Simulation summary

- Föppl-structure LiO, uniaxial [1-100] strain of +1.5%: HSE theoretical energy gap 4.61 eV; vs lab value: unstrained LiO (P63/mmc): optical gap = 3.0 eV (powder, 295 K, UV/Vis diffuse reflectance)
- VMnCo6 (space group P-6m2, no. 187): rVV10 formation enthalpy -0.06 eV/atom